crystal, symmetry, system, theory, remark, calculated smallest direct gap [eV], lab value
beta-KBiSe2, -, r2SCAN+rVV10 optimized structure, LC-ωPBE, -, 6.20, "KBiSe2 (alloy, Fm-3m): band gap 0.84 eV (diffuse reflectance)"
wolframite-type iron tungstate, -, -, HSE06+D3, D3 may have made this false, 2.33, -
Tl2TeI6, P21/c, -, PBE, -, 1.77, optical gap 1.47 eV (optical)
red lead, P42/mbc, geometry optimized with r2SCAN, HSE06 with spin-orbit coupling, -, 2.08, -